At the DFT (PBEsol) level, Rb2CuCl4 (space group Cmce, orthorhombic) (+1% biaxial strain parallel to (001)) shows a volume of 27.6 Å³ per atom. Measurements on unstrained Rb2CuCl4 (Cmce) find a volume of 28.70 Å³/atom (diffraction).